Task: estimate the hybrid DFT (HSE06) result for a Ge_Sn center (site 1 of 3) in Sn2OF5 (space group C2/m, no. 12) (12.5% Ge).
Answer: computed widest band gap in the vicinity of the Fermi level 3.552 eV and computed gap between the highest occupied and lowest unoccupied levels 3.552 eV

Task: estimate the RS-DDH result for a vanadium substitutional on zirconium (site 2 of 2) in Lu4Zr3O12 (space group P-1, no. 2) (1 in 6) (remark: doubtful).
Answer: computed widest band gap in the vicinity of the Fermi level 3.750 eV

Q: What does HSE06+D3 give for a neutral H vacancy in H4NI (space group P4/nmm) (48-atom cell)?
A: The computed widest band gap in the vicinity of the Fermi level is 2.833 eV, the computed gap between the highest occupied and lowest unoccupied levels is 1.777 eV, the total spin moment ms of the cell is 1 μ_B and the largest local spin magnetic moment μ_spin is 0.433 μ_B.

Task: estimate the hybrid DFT (HSE06) result for Ba2RuInO6 (space group Fm-3m, no. 225) (remark: not the ground state).
Answer: computed widest band gap in the vicinity of the Fermi level 2.408 eV, computed gap between the highest occupied and lowest unoccupied levels 2.408 eV and largest local spin magnetic moment μ_spin 1.844 μ_B

Task: estimate the HISS result for an Y_Bi center in rhombohedral BiAlO3 (25% Y).
Answer: computed widest band gap in the vicinity of the Fermi level 5.050 eV and computed gap between the highest occupied and lowest unoccupied levels 5.050 eV

Task: estimate the HISS result for a Pb_Bi center in a sheet of NiBi2F8 (1 in 6) (remark: not the ground state).
Answer: computed widest band gap in the vicinity of the Fermi level 3.232 eV, computed gap between the highest occupied and lowest unoccupied levels 1.891 eV, total spin moment ms of the cell 7 μ_B and largest local spin magnetic moment μ_spin 1.815 μ_B

Q: What does DFT (PBEsol) give for Ca3ScCoO6 (space group R-3c, no. 167)?
A: The computed widest band gap in the vicinity of the Fermi level is 1.616 eV and the computed gap between the highest occupied and lowest unoccupied levels is 1.616 eV.

Q: What does DFT (r2SCAN) give for K substituting for Rb in RbSn2Br5 (space group Fmmm) (1 in 4)?
A: The computed widest band gap in the vicinity of the Fermi level is 2.625 eV and the computed gap between the highest occupied and lowest unoccupied levels is 2.625 eV.
When undoped RbSn2Br5 (I4/mcm) is measured, the optical gap is 3.2 eV (powder, optical spectroscopy).

Task: estimate the hybrid DFT (HSE06) result for a Bi_Tc center in SrTcO3 (space group C2/m, no. 12) (1 in 6).
Answer: computed widest band gap in the vicinity of the Fermi level 1.603 eV

Task: estimate the hybrid DFT (HSE06) result for a neutral V_S center in Sr3SSe2 (space group Immm, no. 71) (30-atom cell).
Answer: computed widest band gap in the vicinity of the Fermi level 2.124 eV, computed gap between the highest occupied and lowest unoccupied levels 0.870 eV, total spin moment ms of the cell 0.000 μ_B and largest local spin magnetic moment μ_spin 0.000 μ_B

Q: What does B1WC give for a neutral V_Cr center in HgCrF6 (space group R-3, no. 148) (32-atom cell) (remark: doubtful)?
A: The computed widest band gap in the vicinity of the Fermi level is 0.613 eV.

Task: estimate the DFT (r2SCAN) result for a Ti_Sn center in stannite-type Cu2CdSnSe4 (1 in 4).
Answer: computed widest band gap in the vicinity of the Fermi level 0.364 eV and computed gap between the highest occupied and lowest unoccupied levels 0.364 eV
Experiment gives undoped Cu2CdSnSe4 (tetragonal, I-42m) a band gap of 0.96 eV.

Task: estimate the TPSSh result for a Ba_Sr center (9-fold site) in orthorhombic SrGe2 (1 in 8).
Answer: computed widest band gap in the vicinity of the Fermi level 0.879 eV and computed gap between the highest occupied and lowest unoccupied levels 0.879 eV

Q: What does hybrid DFT (HSE06) give for Cs2PbCl6 (space group P-3, no. 147)?
A: The computed widest band gap in the vicinity of the Fermi level is 4.004 eV and the computed gap between the highest occupied and lowest unoccupied levels is 2.600 eV.

Q: What does DFT (r2SCAN) give for Zn6SeTe5 (space group Pmm2, no. 25)?
A: The computed widest band gap in the vicinity of the Fermi level is 1.568 eV and the computed gap between the highest occupied and lowest unoccupied levels is 1.568 eV.

Task: estimate the HSE06+D3(BJ) result for an O_S center (site 1 of 4) in HfZr2TiS8 (space group P-3m1, no. 164) (1 in 24).
Answer: computed widest band gap in the vicinity of the Fermi level 1.248 eV and computed gap between the highest occupied and lowest unoccupied levels 1.248 eV